[HSE06] monoclinic K2Li2ZrTe4 [C2], yttrium replacing zirconium (Y_Zr), substituted fraction x = 1/4: theoretical widest gap near the Fermi level = 2.079 eV, theoretical gap between filled and empty levels = 0.000 eV
[BEEF-vdW] tetragonal MoRh2Cu [I4/mmm], neutral copper-on-rhodium antisite (Cu_Rh), 32-atom supercell, referenced to the pure elements (remark: doubtful: it includes the strain energy of another functional's geometry): defect formation energy = 0.62 eV
[HSE06] orthorhombic BaAg2SiSe2Te2 [Fmm2], chlorine replacing selenium (Cl_Se), substituted fraction x = 1/8 (remark: doubtful): substitution energy = 0.77 eV
[r2SCAN] (110)-oriented monoclinic Fe2Pd8Sb surface [C2/m], d_slab = 7.6 Å: density of states within about 0.2 eV of the Fermi level = 0.572 states/eV per atom, spin polarisation near the Fermi level = -36.02 %, largest spin moment on one atom = 3.487 μB
[rev-vdW-DF2] tetragonal La4CuZn [P4/mmm]: density of states within about 0.4 eV of the Fermi level = 1.194 states/eV per atom
[GW (G₀W₀@r2SCAN)] orthorhombic divanadium pentoxide [Fdd2]: theoretical widest gap near the Fermi level = 5.151 eV, theoretical gap between filled and empty levels = 5.151 eV; vs expt.: V2O5 (orthorhombic alpha-V2O5, Pmmn): optical gap 2.47 eV (powder, UV-Vis absorption)
[PBEsol] orthorhombic Fr2Cs2CuBr3 [Cmmm]: volume = 47.7 Å³/atom
[r2SCAN] triclinic Na3Cu3P2Se2S6 [P1]: energy of formation = -0.66 eV/atom
[r2SCAN] cubic AuIn2 [Fm-3m], manganese replacing gold (Mn_Au), substituted fraction x = 1/8 (remark: doubtful: a missing or small moment may come from starting with too little spin, or none): density of states within about 0.4 eV of the Fermi level = 0.445 states/eV per atom
[vdW-DF2] (110)-oriented tetragonal ordered Mg0.8Zn0.2Cu surface [P4/mmm], d_slab = 6.5 Å (remark: doubtful: it includes the strain energy of another functional's geometry): surface energy = 0.90 J/m2
[r2SCAN] hexagonal Mg2PdAl [P6_3/mmc]: volume = 18.0 Å³/atom
[LDA] (110)-oriented monoclinic Sr2In3Bi2 surface [C2/m], d_slab = 9.5 Å: surface energy = 0.53 J/m2
[HSE06] tetragonal Hf4AuS8 [I-4m2], neutral sulfur vacancy defect (Vac_S) (4-fold site), 26-atom supercell, referenced to the pure elements (remark: doubtful: it includes the strain energy of another functional's geometry): defect formation energy = 1.78 eV
[BEEF-vdW] monoclinic Zr5TiN [Cm]: energy of formation = -0.48 eV/atom
[PBEsol] (010)-oriented orthorhombic gallium orthotantalate surface [Pna2_1], d_slab = 13.9 Å: theoretical smallest direct gap = 3.289 eV
[r2SCAN] tetragonal SrMgAl3 [I-4m2]: lattice constant a = 4.475 Å, lattice constant c = 11.78 Å
[r2SCAN] InB4P5 [Cm], neutral P vacancy (next to 3 B), 30-atom cell: mean outward shift of the defect site's first shell of neighbours = 0.206 Å, largest shift of a host atom = 2.107 Å
[r2SCAN+SOC] (110)-oriented tetragonal TiTa2NbC4 surface [P4/mmm], d_slab = 8.8 Å: work function = 3.55 eV
[HSE06+D3(BJ)] monoclinic TiV2Se6 [C2/m], ultrathin sheet, 1-layer-thick film (remark: doubtful: the cells may be in different spin or electronic states, so their differences needn't come from the stated change): density of states within about 0.2 eV of the Fermi level = 0.143 states/eV per atom, spin polarisation near the Fermi level = 29.36 %, largest spin moment on one atom = 1.681 μB
[HISS] (010)-oriented monoclinic CdZn2Se3 surface [Cc], d_slab = 12.3 Å: theoretical smallest direct gap = 2.810 eV
[r2SCAN] tetragonal SrCoZnP [P4/nmm]: net moment = 0.13 μB/atom
[PBEsol] tetragonal TaWMoSi6 [I4mm]: energy of formation = -0.52 eV/atom
[HSE06] (11-20)-oriented rhombohedral ScZrPSe surface [R3m], d_slab = 9.2 Å: theoretical band gap = 0.00 eV
[PBEsol] monoclinic Pd7Sn7Pb [Pm]: volume = 19.9 Å³/atom